Calculated properties

MnIrS4 (No. 14) by r²SCAN -> average volume per atom 14 Å^3/atom
SrRu2 (Fd-3m) by r²SCAN -> average volume per atom 19 Å^3/atom
Ti3AlC4 (Pm-3m) by r²SCAN -> average volume per atom 10 Å^3/atom
Rb4PbP2Se8 (No. 72) by r²SCAN+rVV10 -> average volume per atom 31 Å^3/atom
SrSn2O3 (No. 14) by r²SCAN -> average volume per atom 21 Å^3/atom
CsCl-type TlCl by PBE0 -> average volume per atom 29 Å^3/atom [experiment: volume 29.68 Å³/atom (diffraction)]
Sn2Te3 (No. 62) by HSE06 -> average volume per atom 34 Å^3/atom
LiNbF6 (No. 148) by r²SCAN -> average volume per atom 13 Å^3/atom
In6WO12 (No. 148) by r²SCAN -> average volume per atom 12 Å^3/atom [experiment: volume 12.19 Å³/atom (diffraction)]
LaBiO4 (No. 15) by HSE06 -> average volume per atom 15 Å^3/atom
Ag2Se3 (Fdd2) by r²SCAN+rVV10 -> average volume per atom 25 Å^3/atom
SrCd2P2 (No. 164) by HSE06 -> average volume per atom 24 Å^3/atom
K6MgTe4 (No. 186) by r²SCAN+rVV10 -> average volume per atom 39 Å^3/atom
FeTi2(PO4)3 (No. 167) by r²SCAN+U -> average volume per atom 12 Å^3/atom
Ru2B3 (P63/mmc) by r²SCAN -> average volume per atom 9 Å^3/atom [experiment: volume 9.36 Å³/atom (diffraction)]
CuAlTeS (No. 9) by HSE06 -> average volume per atom 23 Å^3/atom
ordered Hf0.5Ti0.5O2 (No. 18) by HSE06 -> average volume per atom 11 Å^3/atom
As3Se2 (No. 166) by vdW-DF-cx -> average volume per atom 22 Å^3/atom
Na4NiSb2O8 (No. 14) by r²SCAN+U -> average volume per atom 16 Å^3/atom
La2Cu2MgO6 (No. 139) by r²SCAN+U -> average volume per atom 12 Å^3/atom
YSb3Te6 (No. 11) by r²SCAN+D4 -> average volume per atom 34 Å^3/atom
Zr5CrSb2 (No. 140) by r²SCAN -> average volume per atom 22 Å^3/atom
Y2OS2 (No. 14) by r²SCAN -> average volume per atom 19 Å^3/atom [experiment: volume 19.20 Å³/atom (293 K, diffraction)]
Mg3Nb6O11 (No. 164) by r²SCAN -> average volume per atom 12 Å^3/atom [experiment: volume 11.80 Å³/atom (diffraction)]
RbZn4P3 (No. 166) by HSE06 -> average volume per atom 21 Å^3/atom [experiment: RbZn4P3 (P4/mmm): volume 20.74 Å³/atom (200 K, diffraction)]
GaAl2N3 (No. 36) by r²SCAN+rVV10 -> average volume per atom 11 Å^3/atom
CsAg3Te2 (No. 12) by r²SCAN+rVV10 -> average volume per atom 29 Å^3/atom
CsCrO3F (No. 9) by HSE06+D3 -> average volume per atom 19 Å^3/atom
CuHg2InSe4 (No. 8) by HSE06 -> average volume per atom 27 Å^3/atom
thortveitite-type In2Ge2O7 by r²SCAN -> average volume per atom 13 Å^3/atom [experiment: volume 12.73 Å³/atom (300 K, diffraction)]
GaAlAsP (R3m) by HSE06+D3 -> average volume per atom 21 Å^3/atom
Ba2Ti6O13 (No. 12) by r²SCAN -> average volume per atom 13 Å^3/atom